rhombohedral Co3Pd3Ni (space group R3m)
functional: vdW-DF2
remark: doubtful: it includes the strain energy of another functional's geometry
formation energy from the elements: 0.22 eV/atom

tetragonal MgCdZnHgS4 (space group I-4)
functional: PET-OMAD-S (machine-learned potential)
formation energy from the elements: -0.76 eV/atom

Ca3MgO8 (space group R-3)
functional: DFT-PBEsol
formation energy from the elements: -1.96 eV/atom

orthorhombic Mg2Si (space group Pnma)
functional: DFT-r2SCAN
formation energy from the elements: -0.11 eV/atom
measured: Mg2Si (Fm-3m): formation enthalpy = -67 kJ/mol

hexagonal Sr3Ca3As4P2 (space group P-62m)
functional: DFT-PBEsol
formation energy from the elements: -1.08 eV/atom

CsCl-type LaTl (space group Pm-3m)
functional: DFT (LDA)
remark: doubtful: it includes the strain energy of another functional's geometry
formation energy from the elements: -0.45 eV/atom

monoclinic HfTiW2As4 (space group Cm)
functional: DFT-r2SCAN
formation energy from the elements: -0.52 eV/atom

monoclinic CuO2F2 (space group C2/m)
functional: rVV10
remark: doubtful
formation energy from the elements: -0.96 eV/atom

Ta4AlB10 (space group P6/mmm)
functional: r²SCAN+SOC
formation energy from the elements: -0.55 eV/atom

triclinic KNa2YBr5Cl (space group P1)
functional: DFT-PBEsol
formation energy from the elements: -1.92 eV/atom

monoclinic YNbO4 (space group P2/c)
functional: DFT-PBEsol
formation energy from the elements: -3.25 eV/atom

NaCuTiF6 (space group P312)
functional: WC
remark: doubtful: it includes the strain energy of another functional's geometry
formation energy from the elements: -2.75 eV/atom

Hf3S4SeTe (space group Cm)
functional: r²SCAN+D3(BJ)
formation energy from the elements: -1.67 eV/atom

tetragonal La5PSb4 (space group I4/mmm)
functional: PET-MAD-S 1.6 (machine-learned potential)
formation energy from the elements: -1.54 eV/atom

monoclinic Ca2ZnNAs (space group P2_1/m)
functional: DFT-PBEsol
formation energy from the elements: -0.93 eV/atom

monoclinic Pb6Sn2TeS3Se4 (space group Cm)
functional: DFT (LDA)
remark: doubtful: it includes the strain energy of another functional's geometry
formation energy from the elements: -0.55 eV/atom